DFT results

When HgBr2 (Cmc21) (at 1.5 GPa) is calculated with optB88-vdW (remark: doubtful; without LO-TO splitting), the top zone-centre optical mode is 173 cm-1.
When BiBa5AsO2 (No. 8) is calculated with SevenNet-0+D3(BJ) (machine-learned potential), the VRH shear modulus G is 15.23 GPa, the E_Hill is 39.17 GPa, the Poisson's ratio from the Hill-averaged bulk and shear moduli is 0.286, the polycrystalline P-wave velocity is 3.021 km s⁻¹, the polycrystalline shear wave velocity is 1.654 km s⁻¹ and the Debye temperature ΘD from the average sound velocity is 170.8 K.
When Sr2GeO2Se2 (C2/m) (on the lattice of Sr2GeO2S2) is calculated with DFT-PBEsol (remark: doubtful), the conduction-band effective mass is 0.99 m_e.
When Rh2SrSiGe (No. 107) is calculated with PBEsol+DMFT, the largest local d moment surviving at long times in the paramagnet is 0.043 Bohr magnetons, the maximum instantaneous local moment of a d shell is 1.152 Bohr magnetons and the mass enhancement factor is 1.043.
When ZrSeTe (No. 8) is calculated with r2SCAN+D3(BJ), the ΔE vs. P21/m order is -4.262 meV atom⁻¹.
We ran revTPSS on Nb2Pt (I4/mcm) and found that its reflectivity R(λ = 589 nm) is 60.02 %, its optical constant n at 589 nm is 3.590, its imaginary part of the refractive index at 589 nm is 3.854, its optical constant n at 193 nm is 1.419 and its imaginary part of the refractive index at 193 nm is 2.115.
When Al2MgP2 (No. 194) is calculated with DFT-PBEsol, the V/N is 19 Å³ per atom.
When C3H5N5 (No. 14) is calculated with HSE06+D3(BJ), the lowest q = 0 optical phonon frequency ν_opt (minus sign if imaginary) is 33.62 cm-1.
We ran DFT-r2SCAN on Mn3CrRe2 (No. 166) and found that its V/N is 12 Å³ per atom.
When Sc2SbSe (No. 59) is calculated with DFT-r2SCAN, the B0 is 75 GPa.
We ran vdW-DF-cx on AuPd4In (Cmmm) (remark: doubtful: it includes the strain energy of another functional's geometry) and found that its heat of formation is -0.3 eV atom⁻¹.
We ran r2SCAN+D3(BJ) on rhombohedral MoS2 (sheared by +4.5% between the [1-100] and [0001] axes) and found that its direction-averaged hole mass mh (harmonic mean) is 0.706 m_e, its strain energy Es is 2.341 meV atom⁻¹ and its σ_shear is 0.990 GPa. Measurements on unstrained MoS2 (2H, P63/mmc) find a hole mass of 0.8 m_e (in the basal plane, 20 K, ARPES).